Compound; Space group; Method; Remark; Result; experiment
AuCu2Pt; #47; DFT-r2SCAN; -; mean imaginary dielectric constant ε₂ due to interband transitions at wavelengths of 800 to 2500 nm 24; -
Sc2CoNi3; R-3m; DFT-r2SCAN; -; "mean Bader effective charge QB of Sc 1.49 e; mean Bader effective charge QB of Co -0.63 e; mean Bader effective charge QB of Ni -0.78 e"; -
ThNi2Sn2; P4/nmm; DFT-r2SCAN; -; "electron occupation of the 6d subshell per thorium atom 2.9; Th 6d-band center vs. EF (occupied states) -2.58 eV; electron occupation of the 5f subshell per thorium atom 0.5; Th 5f-band center vs. EF (occupied states) -1.62 eV; electron occupation of the 3d subshell per nickel atom 8.9; Ni 3d-band center vs. EF (occupied states) -1.94 eV"; -
AuIn4Pd5; #123; DFT-r2SCAN; -; mean atomic volume 17 Å^3/atom; -
Zr2ZnP; P21/m; DFT-r2SCAN; -; "stiffness coefficient c11 266 GPa; stiffness coefficient c12 82.1 GPa; stiffness coefficient c13 68.2 GPa; stiffness coefficient c22 242 GPa; stiffness coefficient c23 109 GPa; stiffness coefficient c33 217 GPa"; -
Rb3NbF7; Cm; DFT-r2SCAN; -; "average atomic basin volume of rubidium from Bader analysis 26.3 Å^3; average atomic basin volume of niobium from Bader analysis 10.6 Å^3; average atomic basin volume of fluorine from Bader analysis 16.0 Å^3"; -
La3Mg; #139; DFT-r2SCAN; -; "real part of the dielectric function at 633 nm -17; imaginary part of the dielectric function at 633 nm 20"; -
IrZn15; #187; DFT-r2SCAN; -; "Ir 5d contribution to N(EF) in states per eV per Ir atom 0.39; Zn 3d contribution to N(EF) in states per eV per Zn atom 0.006"; -
CaMo2O6Y; #6; DFT-HSE06; -; largest magnitude of the magnetisation integrated over one Mo-centred atomic sphere 1.60 μB; -
LaRbSiTe4; #11; r²SCAN+rVV10 shifted to the HSE06 gap; -; "computed absorption onset energy minus bandgap 0.47 eV; optical absorption edge at 10 μm⁻¹ (direct transitions only) 2.77 eV; α at 589 nm (direct transitions only) 1.1 per μm; ideal solar conversion efficiency of a 0.5 micron thick PV cell without phonon-assisted absorption 16.7 %"; -
Ca3LaZn8; #160; DFT-r2SCAN; -; "average atomic basin volume of calcium from Bader analysis 14.5 Å^3; average atomic basin volume of lanthanum from Bader analysis 24.2 Å^3; average atomic basin volume of zinc from Bader analysis 21.5 Å^3"; -
BiCo6La12; #204; DFT-r2SCAN; -; density of states at the Fermi level 0.63 per eV per atom; -
Br6KLi2U; #15; r²SCAN+U; -; net magnetization 0.3 μB per atom; -
tuite (Ca3O8P2); -; r²SCAN shifted to the HSE06 gap; -; "n(E ⊥ c) at 589 nm 1.72; index of refraction along c at a wavelength of 589 nm 1.74"; refractive index 1.701 (at 589 nm, in the basal plane, immersion method), refractive index 1.706 (at 589 nm, along c, immersion method)
Cu3Te2; P21/m; DFT-r2SCAN; -; formation enthalpy -0.1 eV atom⁻¹; -
Fe2PdRh3; #123; DFT-r2SCAN; -; "CIE 1976 lightness 82; CIE a* 1; CIE b* 1; metric chroma C*ab 2"; -
Ni3RuSi2; #26; DFT-r2SCAN; metallic, and in good metals electrons carry most of the heat; "bulk-to-shear modulus ratio 2.75; longitudinal elastic wave velocity (vl) 6.56 km s⁻¹; transverse acoustic velocity 3.25 km s⁻¹; vm 3.65 km s⁻¹; Debye temperature θD 482 K; κL,min 1.4 W/m-K"; -
Al3CuSc4; #123; DFT-r2SCAN; -; "mean Bader effective charge QB of Sc 1.34 e; mean Bader effective charge QB of Cu -1.45 e; mean Bader effective charge QB of Al -1.31 e"; -
MgHgZnF6; P-31c; DFT-r2SCAN; -; "E above hull 29 meV per atom; E_coh 3.64 eV atom⁻¹; volumetric mass density 5.77 g/cm3; spin-orbit-corrected formation energy per atom -2.643 eV atom⁻¹"; -
AuCs2HI6; #139; r²SCAN+rVV10; -; conduction-band effective mass parallel to the ab plane 0.50 m_0; -
Au3InSc4; #166; DFT-r2SCAN; metallic, and in good metals electrons carry most of the heat; "bulk-to-shear modulus ratio 2.95; longitudinal elastic wave velocity (vl) 4.04 km s⁻¹; transverse acoustic velocity 1.95 km s⁻¹; vm 2.20 km s⁻¹; Debye temperature θD 241 K; κL,min 0.60 W/m-K"; -
C15Pr12Re5; #189; DFT-r2SCAN; -; maximum ρλ over the transport axes 113 ×10⁻¹⁶ Ω m²; -
AlCeH8Li2; #2; DFT-r2SCAN; -; magnetization 0.10 T; -
MgMn3Pt12; #123; DFT-r2SCAN; -; "average atomic basin volume of magnesium from Bader analysis 4.9 Å^3; average atomic basin volume of manganese from Bader analysis 9.5 Å^3; average atomic basin volume of platinum from Bader analysis 17.2 Å^3"; -